DFT results

When a neutral Sc vacancy (8-fold site) in Sc3Si5 (P1) (32-atom cell) is calculated with r²SCAN, the near-Fermi-level density of states (DOS, window half-width ≈ 0.4 eV) is 0.339 states/eV per atom. When Mg4Hg3SnS6Te2 (I4mm) is calculated with GGA-PBEsol, the near-Fermi-level density of states (DOS, window half-width ≈ 0.4 eV) is 0.159 states/eV per atom and the ΔH_mix relative to Hg2Mg2S3Te (P4mm) and Sn2Mg2S3Te (P4mm) is 18.16 meV per atom. We ran HISS on a neutral W monovacancy (V_{W}) (site 1 of 3) in ReW3S2Se6 (Pm) (calculated in a cell of 24 atoms) and found that its near-Fermi-level density of states (DOS, window half-width ≈ 0.4 eV) is 0.316 states/eV per atom. We ran r²SCAN on a neutral Ti vacancy (site 1 of 2) in HfTi2NbN4 (P4mm) (32-atom cell) and found that its near-Fermi-level density of states (DOS, window half-width ≈ 0.4 eV) is 0.377 states/eV per atom. We ran TASK on Np2Se5 (P42/nmc) and found that its near-Fermi-level density of states (DOS, window half-width ≈ 0.4 eV) is 0.757 states/eV per atom and its DOS spin polarization near EF is 83.37 %. When L12 Pt3Cr (Pm-3m) is calculated with HSE, the near-Fermi-level density of states (DOS, window half-width ≈ 0.4 eV) is 0.823 states/eV per atom, the DOS spin polarization near EF is 50.85 % and the maximum local spin moment is 3.392 Bohr magnetons. When Pt3Cr (Pm-3m) is measured, the ordered moment is 2.88 μB (for Cr, polarized neutron diffraction). We ran MS-B86bl on Al6RhIr5 (Cmmm) and found that its near-Fermi-level density of states (DOS, window half-width ≈ 0.4 eV) is 0.305 states/eV per atom. We ran BEEF-vdW on PtCu8 (I4/mmm) and found that its near-Fermi-level density of states (DOS, window half-width ≈ 0.4 eV) is 0.289 states/eV per atom.